Computed values

KTaO3 [Pm-3m, #221], +1.5% [110] uniaxial strain, lateral dimensions fixed by ωB97X → theoretical band gap E_g 8.43 eV; vs measured: unstrained KTaO3 (Pm-3m): band gap = 3.6 eV (powder, diffuse reflectance absorption spectroscopy)